First-principles data

* InVO4 in Cmcm: DD-r2SCANH calculated largest energy gap near the Fermi level 6.039 eV, calculated E_gap (HOMO-LUMO) 6.039 eV
* ZnSnO3 in R32: DD-r2SCANH calculated largest energy gap near the Fermi level 4.118 eV, calculated E_gap (HOMO-LUMO) 4.118 eV [observed: ZnSnO3 (R-3): band gap 3.7 eV (powder, optical absorption)]
* In₂Al₅As₇ in No. 8, point defect Si_{Al} (site 2 of 5), 1 out of 15: HSE06 calculated largest energy gap near the Fermi level 1.774 eV, calculated E_gap (HOMO-LUMO) 0.000 eV
* ordered Ta₁.₅Nb₀.₅O₅ in No. 8, point defect N_{O} (site 8 of 8), doped with 5% nitrogen: GGA-PBEsol (remark: doubtful) calculated largest energy gap near the Fermi level 0.968 eV
* Ga₅AlSb₆ in No. 6, neutral point defect Al_{Ga} (site 4 of 5), supercell of 24 atoms: r²SCAN calculated largest energy gap near the Fermi level 0.656 eV, calculated E_gap (HOMO-LUMO) 0.656 eV
* cubic antiperovskite Ca3GeO in Pm-3m: HSE06 calculated largest energy gap near the Fermi level 0.517 eV, calculated E_gap (HOMO-LUMO) 0.517 eV [observed: Ca3GeO (Imma): band gap 0.8 eV (powder, diffuse reflectance)]
* Pb₇S₃Se₃Te in No. 8: HSE06 calculated largest energy gap near the Fermi level 0.806 eV, calculated E_gap (HOMO-LUMO) 0.806 eV
* AlB₂PAs₂ in No. 44, neutral point defect V_{As}, supercell of 30 atoms: HSE06 calculated largest energy gap near the Fermi level 0.736 eV, calculated E_gap (HOMO-LUMO) 0.000 eV, total spin magnetic moment of the cell 1 μ_B, largest local spin magnetic moment μ_spin 0.205 μ_B
* wurtzite-stannite MgCu₂SiSe₄, point defect Ag_{Cu}, 1 out of 8: DD-RSH-CAM calculated largest energy gap near the Fermi level 2.587 eV, calculated E_gap (HOMO-LUMO) 2.587 eV
* Cd₃Hg₃S₄Te₂ in No. 156, neutral point defect V_{S} (site 1 of 4), supercell of 48 atoms: HSE06 calculated largest energy gap near the Fermi level 0.267 eV, calculated E_gap (HOMO-LUMO) 0.267 eV
* H₄FeO₂Br₂ in No. 12, neutral point defect V_{O}, supercell of 36 atoms: PBEsol+U calculated largest energy gap near the Fermi level 2.951 eV, calculated E_gap (HOMO-LUMO) 2.951 eV
* TeO3 in R-3c: HSE06 calculated largest energy gap near the Fermi level 3.012 eV, calculated E_gap (HOMO-LUMO) 3.012 eV [observed: band gap 3.25 eV (VF3-type rhombohedral (phase I, beta-TeO3), powder)]
* monazite-type CaSO₄ in No. 14: GGA-PBEsol calculated largest energy gap near the Fermi level 6.138 eV, calculated E_gap (HOMO-LUMO) 6.138 eV
* MgSnF6 in R-3, Bi substituting for Sn, 1 in 4: HSE06 calculated largest energy gap near the Fermi level 3.597 eV, calculated E_gap (HOMO-LUMO) 1.492 eV, total spin magnetic moment of the cell 1 μ_B
* Mg₂SiO₄ in No. 36, point defect As_{Si}, 1 out of 6: GW (G0W0 from r2SCAN) calculated largest energy gap near the Fermi level 2.580 eV, calculated E_gap (HOMO-LUMO) 2.347 eV [observed: undoped Mg2SiO4 (forsterite, Pnma): band gap 8.8 eV (298 K, approximate value)]
* RbCu₂Br₃ in No. 63, point defect Se_{Br} (4-fold site), 1 out of 12: B3LYP calculated largest energy gap near the Fermi level 1.815 eV, calculated E_gap (HOMO-LUMO) 1.441 eV, total spin magnetic moment of the cell 1 μ_B, largest local spin magnetic moment μ_spin 0.211 μ_B
* RbAgSiF6 in P312, neutral F interstitial, 27-atom cell: HSE06 calculated largest energy gap near the Fermi level 3.954 eV, calculated E_gap (HOMO-LUMO) 1.733 eV, total spin magnetic moment of the cell 1 μ_B, largest local spin magnetic moment μ_spin 0.320 μ_B
* chalcopyrite AgInS₂, point defect Mo_{In}, 1 out of 8: HSE06 calculated largest energy gap near the Fermi level 0.539 eV, total spin magnetic moment of the cell 1.001 μ_B, largest local spin magnetic moment μ_spin 0.794 μ_B [observed: undoped AgInS2 (chalcopyrite, I-42d): band gap 1.87 eV (300 K)]
* theta-Al₂O₃ in No. 12, point defect Ge_{Al} (4-fold site), 1 out of 24: PBEsol+D3 calculated largest energy gap near the Fermi level 2.929 eV, calculated E_gap (HOMO-LUMO) 0.231 eV [observed: undoped Al2O3 (θ, C2/m): band gap 7.4 eV]
* Na₂HfI₆, 2D sheet: HSEsol calculated largest energy gap near the Fermi level 3.330 eV, calculated E_gap (HOMO-LUMO) 3.330 eV
* antiperovskite Rb₃AuO, point defect N_{O}, 1 out of 7: HSE06 calculated largest energy gap near the Fermi level 0.474 eV, calculated E_gap (HOMO-LUMO) 0.474 eV, total spin magnetic moment of the cell 1 μ_B, largest local spin magnetic moment μ_spin 0.970 μ_B
* Bi₃Sb₃S₂Te₇ in No. 1, point defect Se_{Te} (site 1 of 7), 1 out of 14: LDA calculated largest energy gap near the Fermi level 0.357 eV, calculated E_gap (HOMO-LUMO) 0.357 eV
* ordered BaZr₀.₅Ti₀.₅O₃ in No. 225, vanadium substituting for Ti, 1 out of 4: HSE06 (remark: doubtful) calculated largest energy gap near the Fermi level 2.066 eV [observed: undoped BaZr0.5Ti0.5O3 (alloy, Pm-3m): band gap 3.3 eV (diffuse reflectance)]
* MgMnCr₄Se₈ in No. 119, point defect Co_{Cr}, 1 out of 8: r2SCAN+rVV10 (remark: doubtful) calculated largest energy gap near the Fermi level 0.217 eV
* Ga₃Al₄N₇ in No. 12, point defect Pb_{Al} (site 2 of 2), 1 out of 16: LDA calculated largest energy gap near the Fermi level 1.195 eV, calculated E_gap (HOMO-LUMO) 0.000 eV
* Tl₂Hg₃Se₄ in No. 15: r2SCANh calculated largest energy gap near the Fermi level 2.046 eV, calculated E_gap (HOMO-LUMO) 2.046 eV [observed: optical gap 1.57 eV (at an unstated temperature)]
* Ga3AlN4 in R3m, neutral Al-on-Ga antisite (site 2 of 3), 32-atom cell: HSE06 calculated largest energy gap near the Fermi level 3.578 eV, calculated E_gap (HOMO-LUMO) 3.578 eV [observed: Al0.25Ga0.75N (alloy): optical gap 4.2 eV (film, nanostructure, 10 K, approximate absorption edge, waveguide layer in GaN quantum dot heterostructure, photoluminescence excitation)]
* BaAl₄O₇ in No. 15, point defect Si_{Al} (site 2 of 2), 1 out of 8: r2SCAN+D3(BJ)-ATM calculated largest energy gap near the Fermi level 4.122 eV, calculated E_gap (HOMO-LUMO) 0.000 eV
* rock salt AgCl, point defect Pt_{Ag}, 1 out of 16: HISS (remark: doubtful) calculated largest energy gap near the Fermi level 1.537 eV [observed: undoped AgCl (Fm-3m): band gap 3.2 eV (indirect)]
* Mg7ZnO8 in Pmmm, N substituting for O (site 1 of 4), 1 in 16: r2SCAN0 (remark: doubtful: the run may have ended in a false, metastable or unconverged electronic or spin state) calculated largest energy gap near the Fermi level 3.759 eV, calculated E_gap (HOMO-LUMO) 1.018 eV, largest local spin magnetic moment μ_spin 0.575 μ_B
* stannite Cu₂CdSnSe₄: r2SCANh calculated largest energy gap near the Fermi level 0.549 eV, calculated E_gap (HOMO-LUMO) 0.492 eV [observed: band gap 0.96 eV]
* Sn2Ge11Si3 in Pm: HSE06 calculated largest energy gap near the Fermi level 0.350 eV, calculated E_gap (HOMO-LUMO) 0.350 eV